Zn3(AsO4)2 (P21/c): theory against experiment

Volume
- calculated, r2SCAN: 12.28 Å³/atom
- calculated, r2SCAN+rVV10: 12.12 Å³/atom
- measured: 11.87 Å³/atom (diffraction)